{"compound": "TlNb3S6", "space_group": "P-62m", "method": "r²SCAN", "magnetic moment [μB/atom]": 0.00}
{"compound": "orthorhombic Al₂CoY", "space_group": "Cmcm, no. 63", "method": "r²SCAN", "density [g/cm³]": 4.75, "energy above competing phases [meV/atom]": 14, "cohesive energy [eV/atom]": 4.50, "states at Fermi level [per eV per atom]": 0.73}
{"compound": "tetragonal Cd₂InPd₂", "space_group": "P4/mbm, no. 127", "method": "r²SCAN", "density [g/cm³]": 9.66, "energy above competing phases [meV/atom]": 47, "cohesive energy [eV/atom]": 2.95, "states at Fermi level [per eV per atom]": 0.33}
{"compound": "rhombohedral GaO₁₂P₃Zr₂", "space_group": "R3̄c, no. 167", "method": "r²SCAN", "density [g/cm³]": 3.35, "energy above competing phases [meV/atom]": 44, "cohesive energy [eV/atom]": 6.03}
{"compound": "orthorhombic BeGe₂N₄Zn", "space_group": "Pmn2₁, no. 31", "method": "r2SCAN+rVV10", "density [g/cm³]": 5.65, "energy above competing phases [meV/atom]": 19, "cohesive energy [eV/atom]": 4.70}
{"compound": "orthorhombic AgHgIS", "space_group": "Pna2₁, no. 33", "method": "HSE", "calculated least direct gap [eV]": 2.51}
{"compound": "tetragonal B₂C₂Pr", "space_group": "P4/mbm, no. 127", "method": "r²SCAN", "density [g/cm³]": 5.48, "energy above competing phases [meV/atom]": -97, "states at Fermi level [per eV per atom]": 0.19}
{"compound": "hexagonal GeI₂", "space_group": "P6₃mc, no. 186", "method": "r2SCAN+rVV10", "formation energy [eV/atom]": -0.31, "experiment": "GeI2 (P-3m1): formation enthalpy -77.83 kJ/mol (powder, 298 K, solution calorimetry)"}
{"compound": "cubic Cl₆Cs₂Ni", "space_group": "Fm3̄m, no. 225", "method": "HSE", "calculated least direct gap [eV]": 1.90}
{"compound": "tetragonal Pd₂Si₂Y", "space_group": "I4/mmm, no. 139", "method": "r²SCAN", "resistivity at 300 K of a square wire 8 nm wide in r2SCAN [μΩ cm]": 15.6}
{"compound": "rhombohedral Br₄EuSn", "space_group": "R3̄m, no. 166", "method": "r2SCAN+rVV10", "volume [Å³/atom]": 34.6}
{"compound": "HfCuGe", "space_group": "I4/mmm", "method": "r²SCAN", "volume [Å³/atom]": 15.9}
{"compound": "triclinic CrCuF₆", "space_group": "P1̄, no. 2", "method": "HSE", "volume [Å³/atom]": 12.9}
{"compound": "cubic PtSSi", "space_group": "P2₁3, no. 198", "method": "Slack's formula on r2SCAN's elastic constants", "lattice thermal conductivity at 300 K by Slack's formula [W/(m K)]": 14.2}
{"compound": "triclinic ClF₂Si", "space_group": "P1̄, no. 2", "method": "r2SCAN+rVV10", "formation energy [eV/atom]": -2.55}
{"compound": "rhombohedral AsBr₆Y", "space_group": "R3, no. 146", "method": "HSE06+D3", "magnetic moment [μB/atom]": 0.00}